Simulation summary

[PET-OMat-S (machine-learned potential)] Cd₂MgSeTe₂ (space group P3m1, No. 156): cell volume per atom = 33.2 Å^3/atom
[r2SCAN meta-GGA] Pd₃As (space group I-4, No. 82), (001) in-plane biaxial strain of -1%: cell volume per atom = 15.3 Å^3/atom
[GFN1-xTB (tight binding)] ReMo₃S₈ (space group Pmm2, No. 25), (010) in-plane biaxial strain of -3% (remark: doubtful: it relaxed to a cell whose proportions differ from the given one's by over 8%): cell volume per atom = 16.8 Å^3/atom
[PBE+U] V₂SeO₆ (space group P4₂/mnm, No. 136): cell volume per atom = 10.8 Å^3/atom
[DFT (PBEsol)] RuFeS4 (space group P2/m), +1.5% biaxial strain in the (010) plane: cell volume per atom = 14.3 Å^3/atom
[r2SCAN meta-GGA] ordered AlAs₀.₅Sb₀.₅ (space group R3m, No. 160): cell volume per atom = 26.1 Å^3/atom
[DFT (PBE)] Fe8Ni4P5 (space group I4/m): cell volume per atom = 11.0 Å^3/atom
[PET-OMat-S (machine-learned potential)] NbTa₄HfC₆ (space group P3m1, No. 156), +2.4% strain applied along the [11-20] axis: cell volume per atom = 11.6 Å^3/atom
[revPBE+D3] AlInO₃ (space group Cm, No. 8), (001) in-plane biaxial strain of -1%: cell volume per atom = 11.2 Å^3/atom
[DFT (PBEsol)] TaNbP2 (space group Pmm2), +1% uniaxial strain along [100]: cell volume per atom = 15.6 Å^3/atom
[DFT (PBE)] TaPb₂BiO₆ (space group Fm-3m, No. 225): cell volume per atom = 15.9 Å^3/atom
[PBE+D3(BJ)] W3MoS4Se4 (space group P-6m2): cell volume per atom = 18.6 Å^3/atom
[MACE-MPA-0 (machine-learned potential)] InSc₂YN₄ (space group Pmmm, No. 47), (100) in-plane biaxial strain of +2%: cell volume per atom = 13.1 Å^3/atom
[DFT-LDA] ordered Hf₀.₅Zr₀.₅ (space group P-6m2, No. 187): cell volume per atom = 21.2 Å^3/atom
[SevenNet-l3i5 (machine-learned potential)] ordered ScGa₀.₅Al₀.₅O₃ (space group R3, No. 146), P = 5 GPa: cell volume per atom = 10.2 Å^3/atom
[DFT (PBE)] rock-salt ZnO, (110) in-plane biaxial strain of -3%: cell volume per atom = 9.9 Å^3/atom [experiment: unstrained ZnO (P63mc): volume = 11.90 Å³/atom (293 K, diffraction)]
[DFT (PBE)] ordered Sn₀.₅Ge₀.₅Se₀.₂₅Te₀.₇₅ (space group Cm, No. 8), -2% strain applied along the [001] axis: cell volume per atom = 29.2 Å^3/atom
[DFT (PBE)] SnZnPSb (space group I2₁2₁2₁, No. 24): cell volume per atom = 27.7 Å^3/atom
[PET-OMAD-S (machine-learned potential)] fluorite-type LuH2 (space group Fm-3m), +1.5% biaxial strain in the (110) plane: cell volume per atom = 10.4 Å^3/atom [experiment: unstrained LuH2 (Fm-3m): volume = 10.62 Å³/atom (diffraction)]
[DFT (PBEsol)] CrWO₆ (space group P4/mmm, No. 123): cell volume per atom = 12.8 Å^3/atom
[SevenNet-0 (machine-learned potential)] FeNi2 (space group Cmcm): cell volume per atom = 11.1 Å^3/atom
[PET-OMat-S+D3(BJ) (machine-learned potential)] WSeTe (space group P-6m2): cell volume per atom = 22.1 Å^3/atom
[DFT (PBEsol)] Ti₂LaNaO₆ (space group Amm2, No. 38): cell volume per atom = 11.6 Å^3/atom
[DFT (PBEsol)] TaW2Si6 (space group C2/m): cell volume per atom = 13.7 Å^3/atom